Computed values

| Compound | Symmetry | System | Method | Cell volume per atom [A^3/atom] | experiment |
|---|---|---|---|---|---|
| VAl5 | R-3c | -1% biaxial strain in the (0001) plane | PET-MAD-S 1.6 (machine-learned potential) | 14.7 | - |
| face-centered cubic palladium | - | - | PET-OMat-S (machine-learned potential) | 15.3 | volume = 14.71 Å³/atom (diffraction) |